* Zn6VO4(PO4)3 (space group P1, #1): PBE0 calculated least direct gap 6.16 eV, density 3.74 g/cm³, energy above competing phases 2 meV/atom
* hafnium tantalum silicide (Hf2TaSi2) (space group P4/mbm, #127): r²SCAN formation energy -0.84 eV/atom
* zirconium cadmium nitride (Zr2CdN) (space group P63/mmc, #194), neutral missing N atom (VN), N-rich regime: r²SCAN formation energy 4.56 eV
* holmium chromium oxide (Ho3CrO6) (space group R-3, #148), (21-31)-oriented surface: r2SCAN+U surface energy 1.46 J/m2
* Cu2GeSeS2 (space group Cc): r2SCAN+rVV10 formation energy -0.38 eV/atom
* monoclinic Gd2MoO6: r2SCAN+U mean linear thermal expansion at 300 K in the full quasi-harmonic approximation by r2SCAN+U 10.2 10⁻⁶/K, share of the positive part of the expansion at 300 K that modes with a negative Grüneisen parameter cancel, by r2SCAN+U 0.00 %
* strontium ruthenium arsenide (SrRu2As2) (space group I4/mmm, #139), (001)-oriented surface: r²SCAN surface energy 0.73 J/m2
* CrB-type ThIr: r²SCAN root-mean-square Fermi velocity 6.96 10⁵ m/s, plasma frequency along a 5.68 eV, plasma frequency along b 4.96 eV, plasma frequency along c 6.27 eV
* iodotrifluoromethane (space group Cmce, #64): r2SCAN+rVV10 formation energy -1.33 eV/atom
* Zr3SiO8 (space group I-42m), start: r²SCAN: G₀W₀@r2SCAN least direct gap by G0W0 from r2SCAN 6.41 eV, excess of the least direct gap over the band gap by G0W0 from r2SCAN 0.22 eV
* Ag2ZnGeTe4 (space group I-4): r²SCAN calculated band gap 0.39 eV
* intermetallic Ta5Pd2 (space group I4/mmm, #139): r²SCAN density 15.43 g/cm³, energy above competing phases 150 meV/atom, cohesive energy 6.93 eV/atom, states at Fermi level 1.16 per eV per atom
* MgGa2GeN4 (space group I-42m, #121), F at an interstitial site (F_i): r2SCAN, against HSE06's band edges defect's deepest level, from the nearer band edge 1.20 eV, defect's acceptor level, above the valence-band top 1.20 eV
* magnesium nickel boride (MgNi3B2) (space group P6422, #181): a learned potential, on slabs that it relaxed and DFT didn't mean surface energy of the equilibrium shape, from slabs that a learned potential relaxed and DFT didn't 2.441 J/m², share of the equilibrium shape on its main form of face, from slabs that a learned potential relaxed and DFT didn't 32 %, flatness of the equilibrium shape, from slabs that a learned potential relaxed and DFT didn't 1, elongation of the equilibrium shape, from slabs that a learned potential relaxed and DFT didn't 1.12, sphericity of the equilibrium shape, from slabs that a learned potential relaxed and DFT didn't 0.97
* silver tin selenide (Ag4SnSe5) (space group P1, #1): r²SCAN formation energy -0.17 eV/atom
* yttrium silicide (YSi3) (space group Cmcm, #63): r²SCAN magnetic moment 0.00 μB/atom
* Cu2ZnSiTe2S2 (space group C2), neutral Cu vacancy: r²SCAN change of the net moment by a vacancy 0.00 μB
* 4H-carborundum, Cd at the Si position (CdSi): r2SCAN, against HSE06's band edges defect's acceptor level, above the valence-band top 1.19 eV, defect's deepest level, from the nearer band edge 1.50 eV
* MgSb2Te4 (space group R-3m, #166): HSE calculated least direct gap 0.77 eV, calculated band gap with spin-orbit coupling 0.46 eV
* nickel palladium germanide (NiPdGe) (space group P4/nmm, #129): r²SCAN density 9.75 g/cm³, energy above competing phases -45 meV/atom, cohesive energy 4.65 eV/atom, states at Fermi level 0.15 per eV per atom [observed: density = 9.74 g/cm³ (PbFCl type, X-ray density, X-ray diffraction)]
* indium tin bromide (In2SnBr6) (space group P21/c, #14): r2SCAN+rVV10 volume 35.7 Å³/atom
* Rb2SnO3 (space group Cmcm): HSE formation energy -1.57 eV/atom
* beryllium cobalt oxide (Be15CoO16) (space group Cm, #8), (010)-oriented surface: r²SCAN surface energy 1.47 J/m2
* indium chromium oxide (In3CrO6) (space group R-3, #148): r²SCAN (remark: the magnetic order is undecided) magnetic moment 0.00 μB/atom
* iron germanium telluride (space group P63/mmc, #194): r2SCAN+rVV10 largest atomic moment 2.77 μB, magnetisation 0.69 T, size of the spin polarisation at Fermi level 35 %, lead of parallel spins over the best other order 5 meV per magnetic atom [observed: ordered moment = 1.625 μB (for Fe, saturation moment per Fe at 0 K), saturation moment per atom = 0.7391 μB (2 K, vibrating-sample magnetometry)]
* Ba7Sr8CuO16 (space group C2/m), (111) surface: r²SCAN surface energy 0.45 J/m2
* Zr8Mo15O60(SeO4) (space group Cm, #8): rev-vdW-DF2 magnetic moment 0.00 μB/atom
* BaZn2O3 (space group Immm): DD-r2SCANH with spin-orbit coupling calculated band gap 4.08 eV
* BeGeN2(310) surface (space group C222, #21): r²SCAN (remark: may be polar) surface energy 2.49 J/m2
* barium iron tin oxide (Ba24FeSn7O40) (space group C2, #5): r²SCAN density 5.87 g/cm³, energy above competing phases 80 meV/atom, cohesive energy 5.19 eV/atom
* intermetallic La2Rh2In (space group C2/c, #15), compare: mixture: RPBE band gap in RPBE 0.00 eV
* RhAuSn2 (space group P-3m1), (11-20) surface: r²SCAN surface energy 1.07 J/m2